First-principles data

Within r²SCAN, a neutral selenium monovacancy (V<sub>Se</sub>) (site 2 of 5) in ordered Hf<sub>0.2</sub>Zr<sub>0.8</sub>Se<sub>2</sub> [R-3m] (45-atom supercell, elemental reference states) (remark: doubtful: it includes the strain energy of another functional's geometry) is found to have an E<sub>f</sub> of 0.19 eV.
In experiments on Mo (Im-3m), the volume is 15.57 Å³/atom (diffraction). Mo [Im-3m] was studied in LDA, where its volume per atom equals 15.0 Å3/atom.
Within r²SCAN, the (100) surface of ThPd2Si2 [I4/mmm] (6.3 Å film) is found to have a work function φ of 4.12 eV.
Within PBE+D3(BJ), ordered AlSb<sub>0.5</sub>As<sub>0.5</sub> [P-4m2] is found to have a volume per atom of 26.2 Å3/atom.